Computed values

r2SCAN meta-GGA predicts that tetragonal In<sub>5</sub>CuS<sub>4</sub>Se<sub>4</sub> in P-42m, no. 111 has a crystallographic density D<sub>x</sub> of 4.816 g/cm3, an avg. NN distance r<sub>NN</sub> of 2.484 angstrom, an a-axis lattice constant of 5.734 angstrom, a lattice constant c of 11.34 angstrom and an average nearest-neighbor distance at the 4-coordinate Cu site of 2.428 angstrom.

r2SCAN meta-GGA gives orthorhombic Nb<sub>4</sub>AsP<sub>3</sub> in Pmm2, no. 25 an electronic density of states near the Fermi level (within about 0.2 eV) of 0.120 states/eV per atom.

rVV10 gives orthorhombic CdMgSeS in Pmm2, no. 25 a calculated lowest direct band-gap energy E<sub>dir</sub> of 0.881 eV.

DFT-LDA predicts that hexagonal PbMgSSe in P-6m2, no. 187 has a calculated lowest direct band-gap energy E<sub>dir</sub> of 0.840 eV.

DFT (PBEsol) predicts that SnSiGe2 in P3m1 (+2% biaxial strain in the (0001) plane) has an electronic density of states near the Fermi level (within about 0.2 eV) of 0.094 states/eV per atom, an E<sub>strained</sub> − E<sub>unstrained</sub> of 8.304 meV/atom and a mean in-plane stress σ<sub>∥</sub> (positive = tensile) of 2.743 GPa.

DFT (PBEsol) predicts that orthorhombic Au<sub>2</sub>BaSiTe<sub>4</sub> in I222, no. 23 (remark: without LO-TO splitting) has a maximum zone-center phonon frequency (no LO-TO splitting) of 342 1/cm.

PET-MAD-S 1.6 (machine-learned potential) predicts that rhombohedral Al<sub>2</sub>InY<sub>4</sub>N<sub>7</sub> in R3m, no. 160 has a lowest zone-centre optic mode frequency (negative when imaginary) of 64.26 1/cm.

rMS-RPBEl predicts that hexagonal VP in P-6m2, no. 187 (remark: doubtful: the average over energy may be far from the value at the Fermi level itself, and can even change the other way) has an electronic density of states near the Fermi level (within about 0.4 eV) of 0.434 states/eV per atom.

r2SCAN meta-GGA predicts that monoclinic PbLi<sub>2</sub>Br<sub>4</sub> in C2/m, no. 12 has a calculated band-gap energy of 3.5 eV.

r2SCAN meta-GGA predicts that orthorhombic AlGa<sub>2</sub>P<sub>3</sub> in Cmc2<sub>1</sub>, no. 36 has a ΔH<sub>f</sub> of -0.6 eV/atom.

M06-SX predicts that tetragonal AlNaO<sub>2</sub> in I-42d, no. 122 has a calculated lowest direct band-gap energy E<sub>dir</sub> of 6.473 eV.

DFT-LDA predicts that cubic AlSb (+2.25% [110]/[001] shear strain) (remark: without LO-TO splitting) has a maximum zone-center phonon frequency (no LO-TO splitting) of 318 1/cm. Experiment gives unstrained AlSb (F-43m) a highest zone-centre phonon of 319 cm⁻¹ (infrared reststrahlen reflectivity).

r2SCAN meta-GGA gives orthorhombic CrAuO<sub>2</sub> in Cmcm, no. 63 a ΔH<sub>f</sub> of -1.6 eV/atom.

HSE06 hybrid DFT predicts that monoclinic Na2TlGaSe6 in Cm, monoclinic has a cell volume per atom of 28 Å³ per atom.

PET-OMat-S (machine-learned potential) predicts that InGa2Se2 in R3m has a lowest zone-centre optic mode frequency (negative when imaginary) of 57.34 1/cm.

MS-PBEl predicts that BaZnGa2Al in I-4m2 has an electronic density of states near the Fermi level (within about 0.2 eV) of 0.342 states/eV per atom.

SevenNet-l3i5 (machine-learned potential) gives tetragonal Pb<sub>2</sub>CdMgAs<sub>4</sub> in I-4, no. 82 a cell volume per atom of 31 Å³ per atom.

HSE06 hybrid DFT gives tetragonal PbHgCu<sub>2</sub>S<sub>4</sub> in I-42m, no. 121 ((001) plane strained biaxially by +2%) a cell volume per atom of 23 Å³ per atom.

HSE06 hybrid DFT predicts that hexagonal AlPtHf in P6<sub>3</sub>/mmc, no. 194 (remark: without LO-TO splitting) has a maximum zone-center phonon frequency (no LO-TO splitting) of 364 1/cm.

DFT (PBEsol) gives Ag3NbSeTe3 in R3m a C44 of 13.57 GPa, a Poisson's ratio (Voigt–Reuss–Hill average) of 0.343, an aggregate compressional wave velocity V<sub>P</sub> of 3.376 km/s, a S-wave velocity of the polycrystalline material of 1.649 km/s and a Θ<sub>D</sub> (elastic) of 187.2 K.

HISS gives hexagonal TaNiP<sub>2</sub> in P6<sub>3</sub>/mmc, no. 194 an electronic density of states near the Fermi level (within about 0.2 eV) of 0.270 states/eV per atom.

r²SCAN+D3(BJ)-ATM gives orthorhombic Al<sub>2</sub>PSb in Pmc2<sub>1</sub>, no. 26 (remark: doubtful) a low-frequency dielectric constant of 11.

PET-MAD-S 1.6 (machine-learned potential) predicts that rhombohedral Ga<sub>2</sub>In<sub>5</sub>P<sub>5</sub>As<sub>2</sub> in R3m, no. 160 ((0001) plane strained biaxially by -1.5%) has an E<sub>strained</sub> − E<sub>unstrained</sub> of 4.916 meV/atom and a mean in-plane stress σ<sub>∥</sub> (positive = tensile) of -2.148 GPa.

PET-OMat-S (machine-learned potential) gives cubic FeSi<sub>2</sub> in Fm-3m, no. 225 ((001) plane strained biaxially by +2.4%) a cell volume per atom of 13 Å³ per atom. In experiments on unstrained FeSi2 (P4/mmm), the volume is 12.47 Å³/atom (diffraction).